Simulation summary

cotunnite strontium fluoride by HSE06@PBE => theoretical bandgap 9.50 eV
ordered Na0.5Li0.5AlO2 (010) (space group C2/m, #12), t_film = 5.7 Å by HSE06@PBE => theoretical bandgap 5.20 eV
MgHg2S2Se (space group P3m1), (11-20) surface, 8.4 Å film by DFT-PBE => theoretical bandgap 1.29 eV
monoclinic gallium(III) sulfide (010) (space group Cc, #9), t_film = 9.6 Å by HSE06@PBE => theoretical bandgap 2.97 eV [observed: bulk Ga2S3 (α, monoclinic, Cc): optical gap = 3.44 eV]
ordered ZnTe0.5Se0.25S0.25 (space group P-42m, #111) by DFT-PBEsol => theoretical bandgap 0.91 eV
ordered In0.8Al0.2P0.6As0.4 (11-20) (space group R3m, #160), t_film = 4.2 Å by r2SCAN+rVV10 => theoretical bandgap 2.02 eV
Ag (space group Fm-3m), (111) surface, 12.0 Å film by r2SCAN+D3(BJ) => theoretical bandgap 0.00 eV [observed: bulk Ag (Fm-3m): band gap = 0 eV (a metal, no gap)]
Be3CdS3Se (11-20) (space group R3m, #160), t_film = 3.6 Å by DFT-r2SCAN => theoretical bandgap 3.64 eV